AgAu in Pm-3m, 1/1 SL / rSCAN / cell volume per atom: 18 Å^3/atom
TiCoSi in Pnma / DFT (r2SCAN) / cell volume per atom: 13 Å^3/atom
Hf2Sc2IrNi2Zn in R3m, 4 + 4 superlattice / DFT (r2SCAN) / cell volume per atom: 17 Å^3/atom
monoclinic BaBiO3 in C2/m / hybrid DFT (HSE06) / cell volume per atom: 16 Å^3/atom; vs experiment: volume 16.35 Å³/atom (diffraction)